Calculated properties

| compound | symmetry | case | method | average volume per atom [Å3/atom] | experiment |
|---|---|---|---|---|---|
| AgCo8S8 | Fm-3m | - | r2SCAN | 15.5 | - |
| Sr<sub>2</sub>Cu<sub>3</sub>O<sub>4</sub>Cl<sub>2</sub> | I4/mmm | - | r2SCAN+rVV10 | 16.8 | volume 17.07 Å³/atom (diffraction) |
| K<sub>6</sub>Mn<sub>2</sub>Mo<sub>5</sub>O<sub>20</sub> | P1 | - | r2SCAN+U | 17.7 | - |
| CaBi<sub>2</sub>S<sub>4</sub> | R-3m | - | r2SCAN | 26.2 | - |
| SbSeI | Pnma | - | r2SCAN+D4 | 32.6 | volume 31.15 Å³/atom (diffraction) |
| FeSbTe | P2<sub>1</sub>/c | - | r2SCAN | 21.4 | - |
| double perovskite Ba<sub>2</sub>ScNbO<sub>6</sub> | Fm-3m | - | PBE | 14.2 | - |
| Mg<sub>3</sub>Ni<sub>2</sub>F<sub>12</sub> | R3 | - | r2SCAN+U | 11.0 | - |
| HfNi<sub>3</sub>B<sub>4</sub> | P6<sub>3</sub>/m | - | PBE | 9.4 | - |
| CoFe4VO8 | C2/m | - | r2SCAN | 10.4 | - |
| K<sub>3</sub>CrO<sub>4</sub> | Fmm2 | - | r2SCAN+U | 17.2 | - |
| Rb<sub>2</sub>CuNiF<sub>6</sub> | P4/mbm | - | r2SCAN+U | 13.7 | - |
| ReOs<sub>3</sub>B | P-3m1 | - | r2SCAN | 12.6 | - |
| Be<sub>3</sub>ScO<sub>3</sub>(BO<sub>3</sub>) | R3 | - | r2SCAN | 8.7 | - |
| Mg<sub>2</sub>Ru<sub>5</sub>Sb<sub>3</sub> | R-3m | - | r2SCAN | 15.6 | - |
| CsBiScF7 | Cmcm | - | HSE06 | 17.4 | - |
| Rb<sub>2</sub>LiAgCl<sub>6</sub> | I4/mmm | - | r2SCAN+rVV10 | 25.5 | - |
| MgRuVO<sub>6</sub> | P-42<sub>1</sub>m | - | r2SCAN | 10.3 | - |
| Ho<sub>5</sub>O<sub>5</sub>Br<sub>3</sub>Cl<sub>2</sub> | P4/nmm | - | r2SCAN+rVV10 | 18.4 | - |
| SmMo<sub>2</sub>Si<sub>2</sub>C | P4/mmm | - | r2SCAN | 15.8 | - |
| V<sub>2</sub>WOs | Fm-3m | - | r2SCAN | 13.9 | - |
| LaBC<sub>2</sub>N<sub>2</sub> | R-3m | - | r2SCAN | 17.6 | - |
| CuTiSnS<sub>4</sub> | Imma | - | PBE | 20.0 | - |
| Pd<sub>3</sub>Sb | Cmcm | - | r2SCAN | 16.4 | - |
| ZrCoGa | Pnma | - | PBE | 15.7 | - |
| CsLiCo<sub>4</sub>As<sub>4</sub> | P4/mmm | - | r2SCAN | 18.1 | - |
| NiMn2TiO6 | R3 | - | r2SCAN+U | 10.1 | - |
| Nb<sub>3</sub>Rh | Pm-3n | - | r2SCAN | 17.1 | volume 16.73 Å³/atom (diffraction) |
| U<sub>3</sub>P<sub>2</sub>Te<sub>2</sub> | I2<sub>1</sub>3 | - | PBE | 24.0 | - |
| Mn2Ni4GaSn | P4/mmm | - | r2SCAN | 12.8 | - |
| Ba2MnTcO6 | R3m | - | r2SCAN+U | 13.3 | - |
| K<sub>2</sub>CoH<sub>5</sub> | Cmcm | no spin | r2SCAN | 15.7 | - |